{"compound": "CdZn3Se3Te", "space_group": "Pmm2", "method": "PBE", "lowest ω_opt(Γ) (< 0 if imaginary) [cm-1]": 42.32}
{"compound": "Si6CGe5", "space_group": "#156", "method": "GFN1-xTB (tight binding)", "electronic DOS in a window of about ±0.4 eV centered on the Fermi energy [states/eV per atom]": 0.096}
{"compound": "silver(I) nitrite", "space_group": "#44", "system": "+2.4% uniaxial strain along [100], other dimensions held", "method": "PET-MAD-S 1.6+D3(BJ) (machine-learned potential)", "lowest ω_opt(Γ) (< 0 if imaginary) [cm-1]": 57.13}
{"compound": "SbAsN2", "system": "atomically thin sheet, +0.75% biaxial strain in its plane", "method": "HSE06@PBE", "theoretical bandgap energy [eV]": 2.7}
{"compound": "Y4MnCuTi2O12", "space_group": "#2", "system": "-4.5% biaxial strain in the (001) plane", "method": "PBE", "cell volume per atom [Å³/atom]": 11}
{"compound": "Ba3ZrHf2O9", "space_group": "#164", "method": "PBE", "mass density [g cm⁻³]": 7.432, "⟨dNN⟩ [Å]": 2.279, "lattice constant a [Å]": 5.958, "unit cell dimension c [Å]": 7.297, "mean distance between the hafnium site and the 6 closest atoms [Å]": 2.103}
{"compound": "vacancy-ordered double perovskite Cs2SnBr6", "space_group": "Fm-3m", "system": "on the lattice of Cs2SnCl6", "method": "HSE06@PBE", "theoretical direct band gap [eV]": 2.153}
{"compound": "LiMgVO4", "space_group": "#63", "method": "r2SCAN", "magnetization M [μ_B/atom]": 0.0}
{"compound": "Ni2AuIn3", "space_group": "#66", "system": "at 2.5 GPa", "method": "PBEsol", "first-shell Au bond distance (max.) [Å]": 2.722, "ΔV/V [%]": -2.071}
{"compound": "ordered In1.5Al0.5O3", "space_group": "#146", "system": "+2.4% biaxial strain in the (10-10) plane", "method": "PBE0@PBE", "theoretical direct band gap [eV]": 3.591}
{"compound": "ordered In0.5Ga0.5S0.5Se0.5", "space_group": "#187", "system": "-3% uniaxial strain along [1-100]", "method": "PBE+D3(BJ)", "average lateral strain [%]": 0.788}
{"compound": "GaAl2PAs2", "space_group": "#8", "system": "-2.25% biaxial strain in the (001) plane, other dimensions held", "method": "AM05", "average electron effective mass [m₀]": 0.32}
{"compound": "NaTaSO2", "space_group": "#123", "system": "-2% biaxial strain in the (110) plane", "method": "LDA", "strain energy [meV per atom]": 11.05, "avg. in-plane stress (+ = tension) [GPa]": -5.900}
{"compound": "TiVGe2Si2", "space_group": "C2", "system": "+2.4% shear strain between [010] and [100]", "method": "r2SCAN", "⟨dNN⟩ [Å]": 2.530, "shortest Si nearest-neighbour distance [Å]": 2.501, "first-shell Si bond distance (max.) [Å]": 3.276}
{"compound": "trimagnesium diantimonide", "space_group": "#164", "system": "-2% biaxial strain in the (10-10) plane", "method": "SevenNet-0+D3(BJ) (machine-learned potential)", "remark": "without LO-TO splitting", "top zone-centre optical mode [cm-1]": 228}
{"compound": "BC8 germanium", "method": "PBE", "remark": "without LO-TO splitting", "top zone-centre optical mode [cm-1]": 227, "expt.": "Ge (diamond, Fd-3m): highest zone-centre phonon = 300.7 cm⁻¹ (single crystal, 298 K, Raman scattering)"}
{"compound": "CoPt", "space_group": "P63/mmc", "method": "LDA", "cell volume per atom [Å³/atom]": 13, "expt.": "CoPt (P4/mmm): volume = 13.34 Å³/atom (diffraction)"}
{"compound": "honeycomb sodium iridate", "method": "r2SCAN", "remark": "doubtful: it includes the strain energy of another functional's geometry", "heat of formation [eV/atom]": -1.4}
{"compound": "K2TaSbO6", "space_group": "#225", "method": "PW91", "theoretical bandgap energy [eV]": 2.3}
{"compound": "ordered SnS0.5Se0.5", "space_group": "#31", "system": "+3% biaxial strain in the (010) plane", "method": "rev-vdW-DF2", "direction-averaged hole mass mh (harmonic mean) [m₀]": 0.622, "strain energy [meV per atom]": 10.50, "avg. in-plane stress (+ = tension) [GPa]": 2.030}
{"compound": "beta-tritin tetranitride", "method": "PBEsol", "lowest ω_opt(Γ) (< 0 if imaginary) [cm-1]": 32.05}
{"compound": "Zr6NiTe2", "space_group": "#189", "system": "-0.8% biaxial strain in the (10-10) plane", "method": "LDA", "electronic DOS in a window of about ±0.2 eV centered on the Fermi energy [states/eV per atom]": 0.611, "strain energy [meV per atom]": 1.910, "avg. in-plane stress (+ = tension) [GPa]": -1.899}
{"compound": "niobium(IV) sulfide", "system": "atomically thin sheet, +1% biaxial strain in its plane", "method": "PBEsol", "⟨dNN⟩ [Å]": 2.468, "geometric thickness (center to center of the outermost atoms) [Å]": 3.092, "shortest Nb nearest-neighbour distance [Å]": 2.468, "first-shell Nb bond distance (max.) [Å]": 2.468}
{"compound": "BeAu2", "space_group": "#139", "method": "LDA", "electronic DOS in a window of about ±0.2 eV centered on the Fermi energy [states/eV per atom]": 0.249, "average electron speed at the Fermi level [10⁵ m/s]": 11.05}
{"compound": "ZrOs2", "space_group": "#194", "method": "r2SCAN", "lattice constant a [Å]": 5.199, "unit cell dimension c [Å]": 8.583, "mass density [g cm⁻³]": 15.59, "⟨dNN⟩ [Å]": 2.708, "expt.": "a = 5.219, c = 8.538 Å (C14)"}
{"compound": "ordered Hf0.5Zr0.5S2", "system": "atomically thin sheet", "method": "r²SCAN+rVV10", "EA [eV]": 5.2}
{"compound": "Zr2CN", "space_group": "#123", "system": "-3% uniaxial strain along [001]", "method": "PBE", "lowest ω_opt(Γ) (< 0 if imaginary) [cm-1]": 219.3}
{"compound": "Hf3Zr4Si", "space_group": "#25", "method": "MACE-MPA-0 (machine-learned potential)", "remark": "without LO-TO splitting", "top zone-centre optical mode [cm-1]": 220}
{"compound": "Ti2Ta2Ru5Ni", "space_group": "#99", "system": "-3.6% uniaxial strain along [100], other dimensions held", "method": "PBEsol", "magnetization M [μ_B/atom]": 0.0}
{"compound": "Ga4Al2SbPAs4", "space_group": "C2", "system": "-1% biaxial strain in the (001) plane", "method": "PET-MAD-S 1.6+D3(BJ) (machine-learned potential)", "strain energy [meV per atom]": 1.537, "avg. in-plane stress (+ = tension) [GPa]": -1.084}
{"compound": "ordered Hg0.4Zn0.6S0.8Se0.2", "space_group": "#160", "method": "PET-OMAD-S (machine-learned potential)", "remark": "without LO-TO splitting", "top zone-centre optical mode [cm-1]": 329}
{"compound": "CoCuRh4O8", "space_group": "#216", "method": "RPBE", "remark": "doubtful", "electronic DOS in a window of about ±0.4 eV centered on the Fermi energy [states/eV per atom]": 0.403, "spin polarization around the Fermi energy [%]": -18.60}